Computed values

Al3 As3 Ga1 Sb1 [R3m] / PET-OMat-S (machine-learned potential) / atomic volume 25.2 Å^3/atom
LaIn2N3 [P-3m1], P3m1 order with 17% unlike pairs / PET-OMAD-S (machine-learned potential) / atomic volume 14.3 Å^3/atom
Co3Cu2 intermetallic [Immm], uniaxially strained by +0.8% along [100] / MEAM (force field) / atomic volume 11.6 Å^3/atom
Ge1 Pd1 Pt1 Si1 [Pm], at a pressure of 10 GPa / PET-OMAD-S (machine-learned potential) / atomic volume 14.5 Å^3/atom
Br2 Ca1 Cs1 I1 [Pmma] / r2SCAN+D4 / atomic volume 40.0 Å^3/atom
strontium hafnium ruthenium oxide Sr2HfRuO6 [C2/m], +0.5% (100) biaxial strain / MACE-MPA-0 (machine-learned potential) / atomic volume 13.4 Å^3/atom
ordered GaSe0.75S0.25 [P3m1] / rev-vdW-DF2 / atomic volume 24.1 Å^3/atom
TiTaNiAl9 [Fmm2] / revTPSS / atomic volume 15.2 Å^3/atom
ordered GaP0.4As0.6 [Cm] / DFT (PBEsol) / atomic volume 21.6 Å^3/atom
zirconium tantalum carbide ZrTa2C3 [C2/m], C2/m ordering / PET-MAD-S 1.6 (machine-learned potential) / atomic volume 11.7 Å^3/atom
nickel silicide Ni2Si3 [P-3m1] / PET-OMAD-S (machine-learned potential) / atomic volume 12.4 Å^3/atom
silver aluminum platinum oxide AgAlPt3O8 [R3m] / MACE-MPA-0+D3(BJ) (machine-learned potential) / atomic volume 11.8 Å^3/atom
Nb [Fm-3m] / DFT (PBE) / atomic volume 18.7 Å^3/atom [measured: Nb (Im-3m): volume 18.56 Å³/atom (diffraction)]
Hf2 Se4 Te2 Zr1 [C2/m], +2.4% (100) biaxial strain / PBE+D3(BJ) / atomic volume 27.0 Å^3/atom
ordered VSe0.5S0.5 [C2/m], uniaxially strained by -1.5% along [010] / PET-MAD-S 1.6 (machine-learned potential) / atomic volume 14.4 Å^3/atom
magnesium zinc oxide MgZn2O3 [Imm2], at a pressure of 20 GPa / MACE-MPA-0 (machine-learned potential) / atomic volume 10.9 Å^3/atom
tantalum nitride (TaN) [P6_3/mmc] / MACE-MPA-0 (machine-learned potential) / atomic volume 10.8 Å^3/atom [measured: volume 9.89 Å³/atom (diffraction)]
Br1 Cu1 Lu1 N1 [P3m1] / DFT (PBEsol) / atomic volume 17.7 Å^3/atom
Ti3Zn intermetallic [Pmm2] / DFT (PBE) / atomic volume 16.5 Å^3/atom
Mg4SnGeSi2N8 [P1] / PET-OMAD-S (machine-learned potential) / atomic volume 11.7 Å^3/atom
Fe3PtNi3 intermetallic [R3m], +1.2% (0001) biaxial strain / EAM (force field) / atomic volume 11.9 Å^3/atom
WTaFe2 [Fm-3m] / DFT (r2SCAN) / atomic volume 14.0 Å^3/atom
Co3 Ge2 Si1 Ti3 [P-6], -1% (0001) biaxial strain / SevenNet-0 (machine-learned potential) / atomic volume 13.4 Å^3/atom
chromium tribromide (CrBr3) [R-3], -1% (0001) biaxial strain / rev-vdW-DF2 / atomic volume 25.9 Å^3/atom [measured: unstrained CrBr3 (R-3): volume 25.74 Å³/atom (diffraction)]